First-principles data

Calculations on In2 N1 Ti6 (P3̄m1, no. 164) (at 1.5 GPa) with r2SCAN yield a volume per atom of 16.0 Å³ per atom.

With PBEsol, we obtain for Mo2 Ru3 (P3m1, no. 156) (at 8 GPa) a volume per atom of 13.8 Å³ per atom.

Calculations on Nb4 Ta3 W2 (P3̄m1, no. 164) with BEEF-vdW yield a volume per atom of 17.7 Å³ per atom.

With SevenNet-l3i5 (machine-learned potential), we obtain for Al2 Mg3 S5 Se1 (R3, no. 146) a volume per atom of 24.1 Å³ per atom.

Calculations on Fe1 Pb1 Ti1 (P6₃/mmc, no. 194) with PET-OMat-S (machine-learned potential) (remark: not the ground state) yield a volume per atom of 17.2 Å³ per atom.

Calculations on C7 Si4 W3 (R3m, no. 160) (at 7.5 GPa) with PBEsol yield a volume per atom of 11.0 Å³ per atom.

With PET-OMat-S (machine-learned potential), we obtain for Cu1 Ni2 Sn1 (Fm3̄m, no. 225) a volume per atom of 13.3 Å³ per atom. Measurements on Cu1 Ni2 Sn1 (Fm-3m) find a volume of 13.05 Å³/atom (diffraction).

Calculations on C8 Si5 Zr3 (P3m1, no. 156) with PBEsol yield a volume per atom of 12.5 Å³ per atom.

Calculations on elpasolite Cs₂NaTbCl₆ with HSE06 yield a volume per atom of 32.1 Å³ per atom.

Calculations on Bi1 Sb2 Y3 (P3̄m1, no. 164) with r2SCAN yield a volume per atom of 30.5 Å³ per atom.

Calculations on Ca2 Ge1 Si1 Sr2 (Imma, no. 74) (+1.5% biaxial strain in the (001) plane) with CHGNet 0.3.0+D3(BJ) (machine-learned potential) (remark: doubtful: it relaxed to a cell whose proportions differ from the given one's by over 8%) yield a volume per atom of 30.7 Å³ per atom.

Calculations on NiAs-type aluminium arsenide (P6₃/mmc, no. 194) with CHGNet 0.3.0 (machine-learned potential) yield a volume per atom of 18.6 Å³ per atom. Measurements on AlAs (F-43m) find a volume of 22.67 Å³/atom (diffraction).